First-principles data

A15 Ta₃Sb / MS2 / average volume per atom 17.9 Å³/atom [experimental value: volume = 18.24 Å³/atom (diffraction)]
Ti₂RuMo (space group P4/mmm, no. 123) / r²SCAN / average volume per atom 15.0 Å³/atom
WC-type TaC (space group P-6m2) / PBE+SOC / average volume per atom 11.6 Å³/atom [experimental value: TaC (Fm-3m): volume = 11.04 Å³/atom (diffraction)]
vacancy-ordered double perovskite Rb2TiCl6 (space group Fm-3m) / LDA / average volume per atom 24.2 Å³/atom [experimental value: volume = 27.13 Å³/atom (diffraction)]
B2 TaW / GGA-PBEsol / average volume per atom 16.5 Å³/atom
fluorite CdF2 (space group Fm-3m), at 10 GPa / WC / average volume per atom 12.2 Å³/atom [experimental value: CdF2 (Fm-3m) at ambient pressure: volume = 13.03 Å³/atom (diffraction)]
zinc-blende CdTe (space group F-43m), +1.5% biaxial strain in the (001) plane / GGA-PBE / average volume per atom 36.7 Å³/atom [experimental value: unstrained CdTe (F-43m): volume = 34.01 Å³/atom (diffraction)]
α-GeTe (space group R3m), at 3 GPa / LDA / average volume per atom 24.1 Å³/atom [experimental value: GeTe (Fm-3m) at ambient pressure: volume = 26.81 Å³/atom (diffraction)]